Calculated properties

We ran MACE-MPA-0 (machine-learned potential) on KRb3Cl4F4 (No. 38) (+3.6% shear strain between [001] and [100]) and found that its strain energy is 0.138 meV atom⁻¹ and its shear stress is 0.048 GPa.
We ran optB88-vdW on CdTiO3 (R3c) and found that its average volume per atom is 11.6 Å3/atom. In experiments on CdTiO3 (Pna21), the volume is 11.03 Å³/atom (diffraction).
When NbAs (I41md) (+2% biaxial strain in the (110) plane) is calculated with vdW-DF3-opt2, the wavenumber of the lowest-lying optical phonon at the Brillouin zone centre (negative if imaginary) is 139.0 cm^-1.
We ran BEEF-vdW on CaLa2Ga3 (No. 123) (-2.4% uniaxial strain along [001]) and found that its average volume per atom is 26.5 Å3/atom.
We ran GW (G0W0 from r2SCAN) on CuScTe2 (No. 160) and found that its calculated band gap E_g is 0.88 eV.
We ran DFT (r2SCAN) on Ca2SrSn2O7 (No. 139) and found that its calculated density is 5.274 g cm⁻³, its mean distance to the closest neighbouring atom is 2.117 Å, its lattice parameter a is 4.038 Å and its average distance from the Sn site to its 6 nearest neighbors is 2.024 Å.
When Hf2ZrTi3N6 (No. 12) is calculated with DFT-PBEsol (remark: without LO-TO splitting), the highest phonon wavenumber at q = 0 (without LO–TO splitting) is 561 cm^-1.
When CaBeSbH (No. 156) is calculated with PET-OMAD-S (machine-learned potential) (remark: without LO-TO splitting), the highest phonon wavenumber at q = 0 (without LO–TO splitting) is 1472 cm^-1.
When InB3As2Sb2 (No. 115) is calculated with hybrid DFT (HSE06), the wavenumber of the lowest-lying optical phonon at the Brillouin zone centre (negative if imaginary) is 61.70 cm^-1.
We ran rigid-ion Morse (force field) on Ca2Ti2SnSiO10 (No. 5) (+2.25% biaxial strain in the (010) plane) and found that its wavenumber of the lowest-lying optical phonon at the Brillouin zone centre (negative if imaginary) is 10.74 cm^-1.
When Se4O9 (No. 148) (-1% biaxial strain in the (0001) plane) is calculated with r2SCAN+D3(BJ)-ATM, the average volume per atom is 12.5 Å3/atom.
We ran v2-sregTM on PdPtSi2 (No. 31) (on the lattice of CoPtSi2) and found that its N(E) within ~0.2 eV of E_F is 0.253 states/eV per atom.